Computed values

When Bi7SbSe12 (Pm) (lattice parameters set to Bi7SbS12 values) is calculated with rev-vdW-DF2 (remark: doubtful), the hole effective mass (harmonic mean over directions) is 0.364 m_e.

We ran PBEsol+U+SOC on NaCrSe2 (P-3m1) and found that its hole effective mass (harmonic mean over directions) is 0.440 m_e, its maximum atom-resolved spin moment is 3.365 Bohr magnetons and its maximum absolute local orbital moment is 0.003 Bohr magnetons. As measured, NaCrSe2 (R-3m) has an ordered moment of 2.36 μB (for Cr, powder neutron diffraction).

When Na2Li2CaBi2 (R-3m) is calculated with LDA (VWN), the hole effective mass (harmonic mean over directions) is 0.103 m_e.

When α-krypton difluoride (external pressure of 1.5 GPa) is calculated with GLLB-SC (remark: doubtful: the differences between the cells may be largely numerical noise or rounding), the hole effective mass (harmonic mean over directions) is 3.636 m_e.

When LiPAsN (I212121) is calculated with r²SCAN, the hole effective mass (harmonic mean over directions) is 0.346 m_e.

When K2CdGeSe3S (Cmc21) is calculated with r²SCAN (remark: doubtful), the hole effective mass (harmonic mean over directions) is 0.920 m_e.

We ran r²SCAN+rVV10 on LuAgMo2O8 (P-3m1) (remark: doubtful) and found that its hole effective mass (harmonic mean over directions) is 8.230 m_e.

When Ba8Sn3GeP8 (P1) (biaxial ε∥ = -0.8%, (001) plane) is calculated with PBEsol, the hole effective mass (harmonic mean over directions) is 0.520 m_e, the E_strain is 1.051 meV atom⁻¹ and the mean in-plane stress (negative in compression) is -0.655 GPa.

We ran r²SCAN on PbHg2ZnTe4 (R3m) and found that its hole effective mass (harmonic mean over directions) is 0.218 m_e.

When C14H10In2Cl4O4 (P-1) is calculated with rVV10 (remark: doubtful: it relaxed to a cell whose proportions differ from the given one's by over 8%), the hole effective mass (harmonic mean over directions) is 5.358 m_e, the Voigt–Reuss–Hill shear modulus is 6.07 GPa, the isotropic Young's modulus in the Voigt–Reuss–Hill (VRH) scheme is 15.94 GPa and the ν_VRH is 0.314.

We ran PBEsol on Zn2CrAl3O8 (R-3m) (remark: doubtful) and found that its hole effective mass (harmonic mean over directions) is 4.552 m_e.

When Cd5ZnS2Te4 (Cm) is calculated with BEEF-vdW, the hole effective mass (harmonic mean over directions) is 0.189 m_e.

When Sn2GeZnS4 (Pm) is calculated with GAM, the hole effective mass (harmonic mean over directions) is 0.682 m_e.

We ran PBEsol on BaBiPO6 (P312) (remark: doubtful) and found that its hole effective mass (harmonic mean over directions) is 4.542 m_e.

We ran WC on Cd5ZnSTe5 (Pmm2) and found that its hole effective mass (harmonic mean over directions) is 0.151 m_e.

We ran r²SCAN on Mg8SeTe7 (Fmm2) (+0.75% biaxial strain in the (100) plane) and found that its hole effective mass (harmonic mean over directions) is 0.738 m_e, its E_strain is 0.743 meV atom⁻¹ and its mean in-plane stress (negative in compression) is 0.493 GPa.

When Sb8Se5STe6 (Cm) (+1.5% uniaxial strain along [100]) is calculated with r²SCAN+D3(BJ), the hole effective mass (harmonic mean over directions) is 0.423 m_e, the E_strain is 0.495 meV atom⁻¹ and the uniaxial stress (+ tensile, − compressive) is 0.355 GPa.

When CsCrTeO6 (P312) (at 5 GPa) is calculated with PBEsol (remark: doubtful), the hole effective mass (harmonic mean over directions) is 2.562 m_e.

We ran rVV10 on perfluoronaphthalene (C10F8) (external pressure of 0.5 GPa) (remark: doubtful) and found that its hole effective mass (harmonic mean over directions) is 6.152 m_e.

We ran HISS on Sr2AlNbO6 (Fm-3m) (+1.5% biaxial strain in the (111) plane) (remark: doubtful: the result may have an error that comes from the set-up or the analysis) and found that its hole effective mass (harmonic mean over directions) is 1.175 m_e.

When iron disilicide (Cmce) (biaxial ε∥ = -1%, (010) plane) is calculated with mTASK, the hole effective mass (harmonic mean over directions) is 0.280 m_e. In the lab, unstrained FeSi2 (Cmce) shows a hole mass of 0.9 m_e (multi-band fit to Udono's measured conductivity).

We ran LDA on Cu2CdSiSSe3 (Cm) and found that its hole effective mass (harmonic mean over directions) is 0.235 m_e.

When calcium acetylide (I4/mmm) (biaxial ε∥ = +3%, (001) plane) is calculated with AM05, the hole effective mass (harmonic mean over directions) is 2.086 m_e, the E_strain is 9.072 meV atom⁻¹ and the mean in-plane stress (negative in compression) is 3.061 GPa.

When C2H6Hg (P21/c) is calculated with HSE06+D3(BJ) (remark: doubtful), the hole effective mass (harmonic mean over directions) is 2.310 m_e.

We ran TASK on TeSe3O (P1) (biaxial ε∥ = -1.5%, (001) plane) and found that its hole effective mass (harmonic mean over directions) is 0.832 m_e.

When InSiO3 (P-31m) (-3% uniaxial strain along [1-100], other dimensions held) is calculated with TASK, the hole effective mass (harmonic mean over directions) is 1.029 m_e.

We ran AM05 on ordered Hf0.5Zr0.5O2 (P-4m2) (biaxial ε∥ = -1.2%, (001) plane) and found that its hole effective mass (harmonic mean over directions) is 1.145 m_e.

When SiSSe (Ima2) is calculated with r²SCAN+rVV10, the hole effective mass (harmonic mean over directions) is 1.560 m_e.

When RbKCu4Cl4I2 (Pm) is calculated with optB88-vdW (remark: doubtful), the hole effective mass (harmonic mean over directions) is 3.019 m_e.

When ordered HfS0.2Se1.8 (P3m1) is calculated with HLE17, the hole effective mass (harmonic mean over directions) is 0.336 m_e.

When fluorine (Fmmm) is calculated with r²SCAN+rVV10 (remark: doubtful), the hole effective mass (harmonic mean over directions) is 4.327 m_e.

When C7H8Cl2O4 (C2) (at 2 GPa) is calculated with rVV10 (remark: doubtful: two programs disagree under rVV10), the hole effective mass (harmonic mean over directions) is 7.122 m_e.